Calculated properties

formula & symmetry & system & experimental value & theory & result \\
\hline
tetragonal silver indium ditelluride & P$\bar{4}$m2 & - & AgInTe2 (I-42d): volume = 33.02 Å³/atom (diffraction) & PET-OMat-S (machine-learned potential) & atomic volume 35.0 Å^3/atom \\
CoBrCl & - & two-dimensional structure & - & PBE+U & conduction band minimum below the vacuum level 3.93 eV \\
orthorhombic ordered Hf$_{0.25}$Zr$_{0.25}$Ti$_{0.5}$O$_2$ & Pmmm & ε$_{biax}$ = +2% in the (001) plane, all other strains zero & - & HSEsol & calculated bandgap energy 3.17 eV \\
trigonal ordered MoSe$_{1.5}$Te$_{0.5}$ & P3m1 & under biaxial strain of -1.6% in the (0001) plane & - & PBE+D3(BJ) & lowest optical phonon frequency at Γ (imaginary shown as negative) 31.35 cm^-1 \\
trigonal silver aluminium telluride & P$\bar{3}$m1 & under biaxial strain of -1.5% in the (0001) plane & - & PBE & (0001) out-of-plane strain 1.403 % \\
β-disodium disulfide & - & - & a = 4.494, c = 10.228 Å (β, Li2O2 type, X-ray diffraction), density = 2.05 g/cm³ (β, Li2O2 type) & PBEsol & unit-cell parameter a 4.456 Å; unit-cell parameter c 10.05 Å; volumetric mass density 2.116 g cm⁻³; mean distance to the closest neighbouring atom 2.516 Å; minimum Na–neighbor distance d$_{min}$ 2.791 Å \\
tetragonal MnLa$_2$SrO$_5$ & I4/mcm & - & - & PBE+U & magnetization M 0.00 μB/atom \\
monoclinic ordered YSc$_{0.5}$In$_{0.5}$N$_2$ & Cm & uniaxially strained by -0.75% along [100] & - & LDA & effective mass of electrons 0.37 m0 \\
Sc3Mn3Sn2 & P-6m2 & - & - & revTPSS & magnetization M 1.10 μB/atom \\
spinel Ti$_2$MgO$_4$ & - & under biaxial strain of +1% in the (001) plane & - & MACE-MPA-0 (machine-learned potential) & strain energy per atom 1.375 meV per atom; mean biaxial stress (tension positive) 1.966 GPa \\
tetragonal monostrontium ruthenate & I4/mcm & - & SrRuO3 (orthorhombic perovskite, Pnma): density = 6518 kg/m³ & r2SCAN & unit-cell parameter a 5.525 Å; unit-cell parameter c 7.986 Å; volumetric mass density 6.449 g cm⁻³; mean distance to the closest neighbouring atom 2.102 Å; minimum first-shell coordination distance d$_{min}$ of Ru 1.983 Å; largest Ru–ligand distance in the first coordination shell 1.997 Å \\
trigonal ordered W$_{0.75}$Mo$_{0.25}$B$_2$ & P3m1 & - & - & rSCAN & calculated bandgap energy 0.00 eV \\
GaAl2PAs2 & I-4m2 & +3% biaxial strain in the (001) plane & - & PBE & atomic volume 23.3 Å^3/atom \\
rhombohedral LuLa$_5$O$_9$ & R3 & - & - & PBEsol & calculated E$_g$^dir 3.912 eV \\
monoclinic Si$_2$CGe & Cm & under biaxial strain of -1.2% in the (010) plane & - & PET-OMat-S (machine-learned potential) & atomic volume 14.9 Å^3/atom \\
tetragonal NbZrO$_4$ & P$\bar{4}$m2 & under biaxial strain of +0.75% in the (001) plane & - & r2SCAN & (001) out-of-plane strain -0.372 % \\
trigonal GeBi$_3$SbTe$_7$ & P3m1 & [11$\bar{2}$0] axis strained by +2.4%, remaining dimensions unchanged & - & rev-vdW-DF2 & mean distance to the closest neighbouring atom 3.071 Å; minimum first-shell coordination distance d$_{min}$ of Bi 3.077 Å; largest Bi–ligand distance in the first coordination shell 3.297 Å \\
orthorhombic titanium orthosilicate & Cmmm & under biaxial strain of +1% in the (001) plane & - & HSE06 & calculated E$_g$^dir 2.666 eV \\
trigonal Pb$_3$S$_2$Se & P$\bar{3}$m1 & ε$_{biax}$ = -3% in the (0001) plane, all other strains zero & - & PBEsol & mean distance to the closest neighbouring atom 2.918 Å; minimum first-shell coordination distance d$_{min}$ of S 2.898 Å; largest S–ligand distance in the first coordination shell 2.900 Å \\
MoGeSi & I4mm & -1.5% uniaxial strain along [001] & - & PBEsol & unit-cell parameter a 3.255 Å; unit-cell parameter c 7.892 Å; volumetric mass density 7.810 g cm⁻³; mean distance to the closest neighbouring atom 2.598 Å; minimum first-shell coordination distance d$_{min}$ of Mo 2.623 Å; largest Mo–ligand distance in the first coordination shell 2.685 Å \\
monoclinic Pt$_2$VS$_6$ & C2/m & - & - & r2SCAN+rVV10 & density of states within about 0.2 eV of the Fermi energy 0.399 states/eV per atom; spin polarization around the Fermi energy 63.61 %; largest atomic spin magnetic moment 1.408 μ_B \\
hexagonal Ni2In & P63/mmc & - & volume = 12.97 Å³/atom (diffraction) & PBEsol & atomic volume 13.5 Å^3/atom \\
orthorhombic WZrS$_2$ & Pmm2 & [010] axis strained by -3%, remaining dimensions unchanged & - & PBE & mean distance to the closest neighbouring atom 2.499 Å; minimum first-shell coordination distance d$_{min}$ of S 2.468 Å; largest S–ligand distance in the first coordination shell 2.554 Å \\
tetragonal WMoO$_5$ & I4mm & under 10 GPa pressure & - & PBE & atomic volume 16.6 Å^3/atom \\
tetragonal MgScCH & P4/mmm & - & - & PBEsol & atomic volume 11.5 Å^3/atom \\
monoclinic SnGeSi & Cm & under biaxial strain of +1.6% in the (100) plane & - & optB88-vdW & density of states within about 0.4 eV of the Fermi energy 0.124 states/eV per atom; strain energy per atom 4.333 meV per atom; mean biaxial stress (tension positive) 1.587 GPa \\
trigonal ordered GaP$_{0.5}$Sb$_{0.5}$ & P3m1 & ε$_{biax}$ = +2% in the (0001) plane, all other strains zero & - & PBE+D3 & density of states within about 0.2 eV of the Fermi energy 0.062 states/eV per atom \\
inverse spinel Mg2SnO4 & Imma & +1.5% shear strain between [010] and [001] & - & PET-MAD-S 1.6 (machine-learned potential) & strain energy per atom 0.844 meV per atom; shearing stress 1.553 GPa \\
orthorhombic ordered Mo$_{0.5}$W$_{0.5}$O$_3$ & Amm2 & under biaxial strain of -1.6% in the (001) plane & - & HSE06@PBE & calculated bandgap energy 3.14 eV \\
ε-InSe & P-6m2 & +1.5% biaxial strain in the (0001) plane & - & PBE+D4 & strain energy per atom 2.946 meV per atom; mean biaxial stress (tension positive) 1.001 GPa \\
ferrite (elemental iron) & - & - & bulk modulus = 172 GPa (polycrystal, 298 K) & AM05 & bulk modulus B 205 GPa \\
cubic ordered Hf$_{0.75}$Ti$_{0.25}$N & Pm$\bar{3}$m & - & - & r2SCAN & density of states within about 0.2 eV of the Fermi energy 0.377 states/eV per atom \\